Calculated properties

antifluorite Na<sub>2</sub>Te, at 3 GPa by DFT (PBEsol) → lowest ω<sub>opt</sub>(Γ) (< 0 if imaginary) 171.0 cm-1, direction-averaged lattice contribution to the thermal conductivity at 300 K 6.747 W m-1 K-1, directionally averaged lattice thermal conductivity at 300 K without isotope scattering 6.888 W m-1 K-1
rhombohedral BAlN<sub>2</sub> (#166) by DFT (PBEsol) → directionally averaged hole effective mass (harmonic mean) 0.680 mₑ
TaRhW2 (P4/mmm) by PET-OMat-S (machine-learned potential) (remark: without LO-TO splitting) → highest optical phonon frequency at Γ 222 cm-1
orthorhombic TiMo<sub>3</sub> (#65) by DFT (r2SCAN) → N(E) within ~0.2 eV of E<sub>F</sub> 0.838 states/eV per atom, mean Fermi velocity ⟨v<sub>F</sub>⟩ 4.632 10⁵ m/s, Hill-averaged shear modulus G<sub>H</sub> 96.43 GPa, Hill-averaged Young's modulus 253.1 GPa, polarization-averaged intraband plasma energy 6.567 eV, product of resistivity and electron mean free path, averaged over directions 7.132 10⁻¹⁶ Ω m²
cubic BN, -4.5% biaxial strain in the (001) plane by SevenNet-0+D3(BJ) (machine-learned potential) → total energy per atom referenced to zero strain 49.54 meV atom⁻¹, half-trace of the in-plane stress tensor (compression negative) -32.35 GPa
cubic ZnS, +0.8% biaxial strain in the (001) plane by DFT (PBE) → calculated band-gap energy 2.2 eV; vs measured: unstrained ZnS (sphalerite, F-43m): band gap 3.6 eV
hexagonal WHfN<sub>2</sub> (#187) by PET-OMAD-S (machine-learned potential) → lowest ω<sub>opt</sub>(Γ) (< 0 if imaginary) 122.8 cm-1
Ta3NbC4 (P4/mmm) by PET-OMAD-S (machine-learned potential) → E<sub>f</sub> -0.7 eV/atom
NiAs-type NiSb, at 5 GPa by DFT (PBEsol) → ρλ along the c-axis 10.39 10⁻¹⁶ Ω m²
tetragonal In<sub>2</sub>AlN<sub>3</sub> (#119), +1.2% uniaxial strain along [001] by DFT (PBEsol) → lowest ω<sub>opt</sub>(Γ) (< 0 if imaginary) 101.2 cm-1, direction-averaged lattice contribution to the thermal conductivity at 300 K 70.48 W m-1 K-1, lattice thermal conductivity perpendicular to the c axis at 300 K 81.85 W m-1 K-1, directionally averaged lattice thermal conductivity at 300 K without isotope scattering 71.06 W m-1 K-1
orthorhombic YSc<sub>2</sub>AlN<sub>4</sub> (#65) by DFT (PBEsol) → lowest ω<sub>opt</sub>(Γ) (< 0 if imaginary) 125.6 cm-1
α-LiAlO2 (R-3m) by PET-MAD-S 1.6+D3(BJ) (machine-learned potential) → mean atomic volume 8 Å^3/atom; vs measured: LiAlO2 (P41212): volume 10.43 Å³/atom (345 K, diffraction)
hexagonal V<sub>2</sub>CN (#187) by optB88-vdW → isotropic aggregate V<sub>S</sub> 4.444 km/s, elastic Debye temperature θ<sub>D</sub> 680.3 K
delafossite YCuO<sub>2</sub> (#166) by DFT (PBEsol) → K<sub>0</sub> 128 GPa
Hf2TiN3 (P-3m1) by DFT-LDA → mean atomic volume 10 Å^3/atom
tetragonal Pb<sub>2</sub>TeSe (#123) by DFT (PBEsol) → ρ<sub>calc</sub> 8.351 g cm⁻³, average nearest-neighbor distance ⟨d<sub>NN</sub>⟩ 3.135 angstrom, average distance between Se and its 6 nearest neighbours 3.137 angstrom, average distance between Te and its 6 nearest neighbours 3.137 angstrom